DFT results

Crystal & Symmetry & System & Functional & Remark & Result & measured \\
\hline
CB4Cl6O & R3m & at a pressure of 2 GPa & DFT-LDA & - & calculated Eg 3.7 eV & - \\
MnNi2In3 & P4/mmm & - & r²SCAN & - & volume per atom 16 Å3/atom & - \\
Pb2MnZnO2SeS & P3m1 & - & HSE & - & heat of formation -1.0 eV per atom & - \\
NaTbSe2 & R-3m & biaxial ε∥ = -3%, (11-20) plane & GGA-PBEsol & - & lattice constant c 20.01 angstrom; ρ_calc 5.854 g/cc; average nearest-neighbor distance 2.825 angstrom; shortest Se nearest-neighbour distance 2.806 angstrom; longest Se bond length in the first coordination shell 2.976 angstrom; strain component in the direction normal to (11-20) 1.749 % & unstrained NaTbSe2 (α-NaFeO2 type, R-3m): a = 4.142, c = 20.8 Å (hexagonal axes) \\
UAgCu4 & F-43m & - & LDA+U & not the ground state & DOS near EF (about ±0.2 eV) 2.266 states/eV per atom; degree of spin polarisation around EF 85.72 %; maximum site-projected spin moment 1.349 Bohr magnetons & - \\
Cd7Cu & Fmmm & - & HSE & doubtful: it relaxed to a cell whose proportions differ from the given one's by over 8% & volume per atom 21 Å3/atom & - \\
titanium(IV) selenide (TiSe2) & - & isolated sheet & DFT-LDA & - & min. optical phonon freq. at Γ (imag. as negative) 139.4 1/cm & - \\
Ba2AsTaO6 & Fm-3m & - & LAK & - & energy at which optical absorption first reaches 10 per micrometre 3.282 eV; reflectivity at 589 nm 18.09 %; refractive index at 589 nm 2.480; k at 589 nm 0.000; refractive index at 193 nm 2.015; k at 193 nm 1.455 & - \\
Ti8Fe6IrPt & I4/mmm & biaxial ε∥ = -3%, (110) plane & r²SCAN & - & lattice constant a 4.162 angstrom; lattice constant c 23.98 angstrom; ρ_calc 8.855 g/cc; average nearest-neighbor distance 2.536 angstrom; shortest Fe nearest-neighbour distance 2.505 angstrom; longest Fe bond length in the first coordination shell 2.556 angstrom & - \\
AgH2OCl & Pmma & biaxial ε∥ = +1%, (001) plane & GGA-PBEsol & - & electron effective mass 0.36 m_0 & - \\
LiSc2BiO6 & R3 & biaxial ε∥ = -2.25%, (0001) plane & r²SCAN & - & volume per atom 12 Å3/atom & - \\
Au5Cu3 & I4mm & - & EV93 & - & calculated Eg 0.0 eV & - \\
Ti5Ga & Cmmm & - & GGA-PBEsol & - & min. optical phonon freq. at Γ (imag. as negative) 154.9 1/cm & - \\
Hg2Mg2S3Te & P4mm & constrained to the Hg2Cd2S3Te lattice & GGA-PBEsol & - & reflectivity at 589 nm 30.07 %; refractive index at 589 nm 2.938; k at 589 nm 1.140; refractive index at 193 nm 1.841; k at 193 nm 1.756 & - \\
TiO & P-62m & -1.5% biaxial strain in the (0001) plane & PBEsol+DMFT & - & highest long-lived on-site d-electron moment in the paramagnetic (PM) phase 0.029 Bohr magnetons; largest equal-time local magnetic moment of any d shell 1.472 Bohr magnetons; m*/m_band 1.210 & - \\
RbCdCl2Br & P4/mmm & -1% uniaxial strain parallel to [001] & HSE & - & average lateral strain 0.236 % & - \\
C28H16N2 & C2/c & +1.2% shear, axes [010] and [001] & r2SCAN+D3(BJ)-ATM & doubtful & electron effective mass 4.37 m_0 & - \\
palladium (Pd) & Im-3m & - & DFT-LDA & - & volume per atom 14 Å3/atom & Pd (Fm-3m): volume 14.71 Å³/atom (diffraction) \\
Ga5AlN2As4 & Cm & -1.5% uniaxial strain parallel to [001] & PET-OMAD-S (machine-learned potential) & - & volume per atom 18 Å3/atom & - \\
V2RhAuNi8 & P-4m2 & - & GGA-PBEsol & - & volume per atom 12 Å3/atom & - \\
Ti4MoSi3 & Cmmm & at a pressure of 6 GPa & r²SCAN & - & lattice constant a 5.579 angstrom; b-axis lattice constant 11.50 angstrom; lattice constant c 3.557 angstrom; ρ_calc 5.410 g/cc; average nearest-neighbor distance 2.640 angstrom; shortest Si nearest-neighbour distance 2.621 angstrom & - \\
BiAs3Te6 & P2_1/m & - & DFT-LDA & - & calculated Eg 0.3 eV & - \\
C8H12S4 & P-1 & at 1.5 GPa & HSE06+D3 & - & lattice constant a 6.362 angstrom; b-axis lattice constant 6.375 angstrom; lattice constant c 6.841 angstrom; ρ_calc 1.619 g/cc; average nearest-neighbor distance 1.246 angstrom; shortest S nearest-neighbour distance 1.356 angstrom & - \\
RaSr2RhO5 & Immm & constrained to the BaSr2RhO5 lattice & r²SCAN & doubtful: the average over energy may be far from the value at the Fermi level itself, and can even change the other way & DOS near EF (about ±0.2 eV) 0.418 states/eV per atom & - \\